At the rev-vdW-DF2 level, WSSe [P-6m2] shows a calculated energy gap of 0.8 eV. Measurements on WSSe (P3m1) find an optical gap of 1.89 eV (film, 1 layer, 4 K, reflectance contrast and photoluminescence).
At the mBJ level, copper indium gallium oxide (Cu$_2$InGaO$_4$) [C2/m] (pressurized to 5 GPa) shows a calculated energy gap of 1.0 eV.
According to WC, yttrium aluminum nitride (YAlN$_2$) [R$\bar{3}$m] has a calculated energy gap of 0.6 eV.
At the HSE06@PBE level, beta-InSe [P6$_3$/mmc] ((0001) in-plane biaxial strain of +1.6%, no out-of-plane cell relaxation) shows a calculated energy gap of 0.7 eV. When InSe (P63/mmc) is measured, the band gap is 1.34 eV (as the energy of the lowest free exciton, at 17 K, by optical absorption, on a single crystal).